Simulation summary

AuCu7O4 (P2/m) by r2SCAN+rVV10 -> E_f -0.45 eV atom⁻¹
hexagonal ScAlN2 (P-6m2, #187), sheared by +1.5% between the [1-100] and [0001] axes by GW (G0W0@PBE) -> computed bandgap energy 2.72 eV
cubic tungsten triselenide (Pm-3m, #221) by DFT (PBEsol) -> density of electronic states g(E) within roughly 0.2 eV on either side of the Fermi level 0.685 states/eV per atom, ⟨vF⟩ 5.985 10⁵ m/s, arithmetic mean of the Voigt and Reuss shear moduli 31.59 GPa, E_VRH 84.21 GPa, elastic stiffness coefficient c11 188.7 GPa, elastic stiffness coefficient c12 31.54 GPa
orthorhombic TiTaAl4 (Imma, #74), +2.4% isotropic strain within the (100) plane by DFT (PBE) -> density of electronic states g(E) within roughly 0.4 eV on either side of the Fermi level 0.492 states/eV per atom
hexagonal HgMg2S3 (P6_3mc, #186) by DFT (PBE) -> electron band mass 0.17 m_e
rhombohedral HgZnSSe (R3m, #160), uniaxially strained by -2.4% along [0001] by Stillinger-Weber (force field) -> lowest ω_opt(Γ) (< 0 if imaginary) 74.96 cm^-1
V2Cl3Br3, two-dimensional crystal, using the Ti2Cl3Br3 cell parameters by PBEsol+U -> largest atomic spin magnetic moment 1.988 μB
Li2CuTlAs2 (R3m), at 10 GPa by vdW-DF-cx -> density of electronic states g(E) within roughly 0.2 eV on either side of the Fermi level 0.105 states/eV per atom
tetragonal lanthanum carbide by DFT (PBEsol) (remark: without LO-TO splitting) -> ω_max(Γ) 1650 cm^-1
orthorhombic VWO5 (Pmc2_1, #26) by DFT (PBEsol) -> E_f -2.18 eV atom⁻¹
orthorhombic Na4Au3 (Cmmm, #65), +0.5% isotropic strain within the (001) plane by MACE-MPA-0 (machine-learned potential) -> strain energy Es 0.150 meV/atom, average of the two in-plane principal stresses (tension taken as positive) 0.210 GPa
monoclinic VSnTe4 (P2/m, #10), sheared by +2.25% between the [100] and [010] axes by DFT (LDA) -> density of electronic states g(E) within roughly 0.4 eV on either side of the Fermi level 0.807 states/eV per atom, largest atomic spin magnetic moment 0.000 μB
trigonal TiMoS2Se2 (P3m1, #156), uniaxially strained by -1.5% along [1-100], zero transverse strain by PBE+D3(BJ) -> average distance from each atom to its closest neighbor 2.442 Å, distance from sulfur to the closest atom in its first coordination shell 2.385 Å, maximum first-shell S–neighbour separation r_max 2.414 Å
tetragonal Pb2HfSnO6 (P4/mmm, #123) by DFT (PBE) -> electron band mass 0.31 m_e
tetragonal NiAgIn4 (I422, #97), (001) biaxial strain, ε∥ = +1%, ε⊥ = 0 by RPBE -> density of electronic states g(E) within roughly 0.2 eV on either side of the Fermi level 0.508 states/eV per atom
rock-salt magnesium sulphide by DFT (PBEsol) -> average volume per atom 17.4 Å3/atom; vs experiment: volume = 17.61 Å³/atom (diffraction)
orthorhombic BiCrS2Br2 (Pmm2, #25) by rev-vdW-DF2 -> average volume per atom 26.7 Å3/atom
tetragonal ScInN2 (I4_1/amd, #141), pressure: 15 GPa by DFT (PBEsol) -> average volume per atom 11.1 Å3/atom
Sb2SeTe2, two-dimensional crystal, +0.5% in-plane biaxial strain by SevenNet-l3i5 (machine-learned potential) (remark: without LO-TO splitting) -> ω_max(Γ) 173 cm^-1
In4GaSb5 (R3m), at 3 GPa by DFT (LDA) -> average volume per atom 31.0 Å3/atom
TiCoNiSi6 (P3m1), +1% uniaxial strain along [1-100] by AM05 -> average volume per atom 13.9 Å3/atom
monoclinic Si5C3 (Pm, #6) by DFT (r2SCAN) -> distance from silicon to the closest atom in its first coordination shell 1.843 Å, maximum first-shell Si–neighbour separation r_max 2.764 Å
rhombohedral HgSnCO (R3m, #160), sheared by +5.4% between the [1-100] and [0001] axes by MACE-MPA-0 (machine-learned potential) -> lowest ω_opt(Γ) (< 0 if imaginary) 35.16 cm^-1
Ga3AlP4 (P3m1), -1% uniaxial strain along [0001] by DFT (LDA) -> average volume per atom 20.0 Å3/atom